LDA gives FeSi-type RuSi in P213 a theoretical energy gap of 0.23 eV. When it is measured, the band gap is 0.31 eV (activated resistivity). PBE predicts that rhombohedral LiBS2 (lithium metathioborate) in R3m (keeping the LiBSe2 lattice) has a theoretical energy gap of 0.67 eV. PBE predicts that orthorhombic MoO8Ti2Zr in C222 has a DOS near E_F (about ±0.4 eV) of 0.366 states/eV per atom, a spin polarisation near the Fermi level of 73.67 % and a maximum local spin moment of 1.309 Bohr magnetons. PBE+D3(BJ) gives trigonal SeTeV in P-3m1 (ordering with P-3m1 symmetry, 25% of pairs unlike) a net magnetic moment μ of 0.28 μB/atom. PBEsol predicts that monoclinic LiNiS2Se2 in P2/m has a D_calc of 4.604 g/cm3, a mean NN distance of 2.276 Å, a unit-cell parameter a of 4.969 Å, a lattice parameter b of 3.614 Å, a unit-cell parameter c of 5.779 Å and an interaxial angle β in the conventional cell of 90.99 °. PET-OMat-S (machine-learned potential) gives wurtzite silicon carbide (-1.5% equibiaxial strain in (0001)) (remark: without LO-TO splitting) a top zone-centre optical mode of 819 cm^-1. In the lab, unstrained SiC (3-layer polytype, F-43m) shows a highest zone-centre phonon of 795 cm⁻¹ (Raman). PBE gives orthorhombic Ag2F12HfMo in Cmmm (-1% uniaxial deformation along [010]) (remark: doubtful: the gap is so narrow that the bands may be crossed or inverted) a theoretical min. direct gap of 0.050 eV. PBEsol predicts that CoFe in Cmmm (+1.5% uniaxial strain along [100]) has a DOS near E_F (about ±0.2 eV) of 0.899 states/eV per atom, a mean Fermi velocity ⟨v_F⟩ of 3.603 10⁵ m/s, a spin polarisation near the Fermi level of -61.36 %, a maximum local spin moment of 2.568 Bohr magnetons, a strain-induced change in total energy of 0.967 meV atom⁻¹ and a longitudinal stress in uniaxial tension (+) or compression (−) of 2.063 GPa. Experimentally, unstrained CoFe (CuZn type, Pm-3m) has an ordered moment of 3 μB (for Fe, ordered state).